SnGe₅S₃Se₃, ultrathin sheet | GGA-PBEsol | theoretical direct band gap: 1.085 eV
titanium monosilicide (TiSi) in Cmmm, no. 65, +2% (100) biaxial strain | r²SCAN (remark: doubtful) | strain energy Es: 6.887 meV/atom
Mg3ZnSe4 in Cmmm | GGA-PBEsol | me*: 0.24 m₀
ZnCd₂Se₃ in P3m1, no. 156 | GW (G₀W₀@PBE) | theoretical E_gap: 1.37 eV [expt.: ZnCd2Se3 (alloy, P63mc): band gap 1.99 eV (295 K, photoluminescence)]
InGaAl2P4 in P3m1, +3% biaxial strain in the (0001) plane | LDA | strain energy Es: 20.26 meV/atom | average in-plane normal stress (+ tensile, − compressive): 4.856 GPa
TiSiN₂O in Cc, no. 9 | r²SCAN | theoretical direct band gap: 2.757 eV
W3Mo5N8 in P-3m1, -1% uniaxial strain along [1-100] | r²SCAN | DOS within ~0.4 eV of EF: 0.350 states/eV per atom | strain energy Es: 1.823 meV/atom | uniaxial stress σ (positive in tension): -5.603 GPa
AlGaSb₂ in P-4m2, no. 115 | HSE06@PBE | theoretical E_gap: 1.10 eV
Ge3CO8 in C2 | GGA-PBEsol (remark: without LO-TO splitting) | highest-frequency Γ mode without LO–TO splitting: 1066 cm-1
MoWO₆ in P4/n, no. 85 | GGA-PBEsol (remark: doubtful) | directionally averaged hole effective mass (harmonic mean): 1.450 m₀
nickel(II) orthosilicate spinel, +2.4% (111) biaxial strain | AM05 | net magnetization: 0.57 μB/atom
Hg₅PbSeTe₅ in P3m1, no. 156 | MACE-MPA-0 (machine-learned potential) | V/N: 37.9 Å³ per atom